Simulation summary

A 2D form of hexagonal WSTe (space group P6_3mc) (N = 2 layers) was studied in vdW-DF-cx (remark: doubtful), where its IP equals 3.33 eV. Within WC, the (010) surface of gamma-CsPbI3 (space group Pnma) (4.9 Å thin film) is found to have an IP of 5.86 eV. Experimentally, CsPbI3 (orthorhombic perovskite, Pnma) has an ionisation energy of 6.25 eV (film, UPS with fitted band onset).